Calculated properties

| crystal | symmetry | system | theory | remark | result | expt. |
|---|---|---|---|---|---|---|
| tetragonal Ba₂HfZrO₆ | P4/mmm | - | r2SCAN+D3(BJ)-ATM | - | shear modulus (Hill average) 106.4 GPa; Young's modulus (Hill average) 264.0 GPa; elastic constant C11 307.2 GPa; elastic constant C12 115.9 GPa; elastic constant C13 86.66 GPa; elastic constant C33 336.6 GPa | - |
| monoclinic HfTiS₂Se₂ | Pm | two-dimensional crystal, 1-layer slab | DFT-LDA | doubtful | work function 5.63 eV | - |
| monoclinic KNaSiAs₂ | C2 | - | HSE06@PBE | - | theoretical band gap 1.56 eV | - |
| PtNiSi2 | Pmc21 | - | AM05 | - | density of states within about 0.2 eV of the Fermi level 0.232 states/eV per atom | - |
| orthorhombic Cs₂Au₂Br₃Cl₃ | Fmm2 | - | DFT (PBE) | - | hole mass (harmonic mean over directions) 0.303 m_e | - |
| (11-20) rhombohedral GaAlP₂ surface | R3m | 3.9 Å thick film | DFT (PBE) | - | electron affinity 3.75 eV | - |
| (001) cubic Au surface | Fm-3m | 10.4 Å thick film | EAM (force field) | - | surface energy 1.30 J/m2 | Au (Fm-3m): mean surface energy 1.35 J/m² (solid-vapor) |
| 3R-LaCuO₂ | - | neutral lanthanum on the copper site, 32-atom supercell | PBE+D3(BJ) | doubtful | net spin moment of the cell 0.000 μB | - |
| rhombohedral Cd₂SeTe | R3m | selenium-site bismuth, site fraction 1/7 | DFT (PBEsol) | - | net spin moment of the cell 0.908 μB; largest spin moment on one atom 0.198 μB | - |
| (010) orthorhombic CoNiAlAs surface | Pmc2₁ | 11.4 Å thick film | DFT-LDA | - | work function 4.75 eV | - |
| (001) Pt2Mo-type VNi₂ surface | Immm | 3.7 Å thick film | DFT (PBEsol) | - | density of states within about 0.2 eV of the Fermi level 1.963 states/eV per atom | - |
| (100) orthorhombic PtPdGe₂ surface | Pmn2₁ | 7.3 Å thick film | DFT (PBEsol) | - | mean distance to the nearest neighbour 2.461 Å; distance between the film's outermost nuclei 5.567 Å; shortest distance between two atoms 2.428 Å | - |
| orthorhombic WMo₇N₈ | Pmm2 | neutral nitrogen vacancy defect (site 3 of 4), vs. pure elements, 32 atoms/cell | DFT (PBEsol) | - | formation energy 1.69 eV | - |
| (111) cubic W surface | Im-3m | 21.1 Å thick film | DFT (PBE) | - | density of states at the Fermi level 0.386 states/eV per atom | - |
| sphalerite (ZnS) | - | - | MACE-MPA-0 (machine-learned potential) | - | volume 20.2 Å³/atom | volume 19.78 Å³/atom (diffraction) |
| monoclinic WMoSeTe₃ | Pm | - | rev-vdW-DF2 | - | formation energy -0.26 eV/atom | - |
| monoclinic CaC₂-II | - | carbon-site nitrogen, x_N = 6.25% | r2SCAN meta-GGA | - | lattice constant a 6.615 Å; lattice constant b 4.164 Å; lattice constant c 7.166 Å; mean distance from the doped site to its nearest neighbour 1.188 Å; change in volume per atom -1.982 % | - |
| orthorhombic Ca₂SnGe | Amm2 | tin-site indium, x_In = 12.5% | r2SCAN meta-GGA | - | density of states within about 0.4 eV of the Fermi level 0.361 states/eV per atom | - |
| Ti3VO8 | Cmmm | - | DFT (PBEsol) | - | lattice constant a 6.457 Å; lattice constant b 6.490 Å; lattice constant c 5.821 Å | - |
| orthorhombic SeO₃ | Pnma | - | PBE+D3(BJ) | doubtful: it includes the strain energy of another functional's geometry | formation energy -0.16 eV/atom | SeO3 (P-421c): formation enthalpy -166.9 kJ/mol (298 K) |
| orthorhombic Sn₃GeO₈ | Immm | tin-site gallium (site 2 of 2), site fraction 1/6 | HSE06+D3(BJ) | - | theoretical widest gap near the Fermi level 2.514 eV; theoretical gap between filled and empty levels 0.000 eV; largest spin moment on one atom 0.150 μB | - |
| (110) rock-salt PbTe surface | - | 4.6 Å thick film | revPBE | - | theoretical band gap 1.20 eV | bulk PbTe (NaCl type, Fm-3m): band gap 0.29 eV (at L) |
| CdZnO2 | Pmm2 | under +1% of biaxial strain in the (100) plane (on the ordered crystal's own axes) | r2SCAN meta-GGA | - | theoretical widest gap near the Fermi level 0.319 eV; theoretical gap between filled and empty levels 0.319 eV | - |
| L12 Co₃Pd | - | - | MEAM (force field) | - | bulk modulus 285 GPa | - |